Calculated properties

r2SCAN+U predicts that MnO2 (P-31m) has an average volume per atom of 9.0 Å3/atom. Experimentally, MnO2 (P42/mnm) has a volume of 9.26 Å³/atom (diffraction).

r²SCAN gives NaAsF<sub>6</sub> (Fm-3m) an average volume per atom of 16.1 Å3/atom.

r²SCAN gives RbSbF6 (R-3) an average volume per atom of 16.1 Å3/atom.

PBE gives Sr4As2O (I4/mmm) an average volume per atom of 27.9 Å3/atom.

r²SCAN gives CsNa<sub>3</sub>(N<sub>3</sub>)<sub>4</sub> (C2/m) an average volume per atom of 16.6 Å3/atom.

r²SCAN gives nickel antimonide (NiSb<sub>3</sub>) (Im-3) an average volume per atom of 24.2 Å3/atom.

r2SCANh predicts that HgGeTeO6 (P312) has an average volume per atom of 12.3 Å3/atom.

r²SCAN predicts that YHf<sub>2</sub>SbO<sub>8</sub> (P1) has an average volume per atom of 12.1 Å3/atom.

r²SCAN predicts that ZrOS (P2<sub>1</sub>3) has an average volume per atom of 15.6 Å3/atom. Experiment gives it a volume of 15.40 Å³/atom (diffraction).

r²SCAN predicts that HeAl<sub>2</sub>F<sub>6</sub> (Fd-3m) has an average volume per atom of 12.4 Å3/atom.

r2SCAN+rVV10 predicts that RbAlSn2Te6 (P1) has an average volume per atom of 37.6 Å3/atom.

r2SCAN+U gives Cs<sub>3</sub>NiO<sub>2</sub>(O<sub>2</sub>)<sub>2</sub> (Imma) an average volume per atom of 23.3 Å3/atom.

r²SCAN predicts that YbIr4B (P6/mmm) has an average volume per atom of 15.3 Å3/atom.

PBE predicts that Pu<sub>4</sub>Ru<sub>3</sub>Hg<sub>2</sub> intermetallic (P-3m1) has an average volume per atom of 21.2 Å3/atom.

r2SCAN+U gives K13Fe4O17 (P-1) an average volume per atom of 17.6 Å3/atom.

r²SCAN gives Mn<sub>3</sub>VPN<sub>5</sub> (P2<sub>1</sub>) an average volume per atom of 11.2 Å3/atom.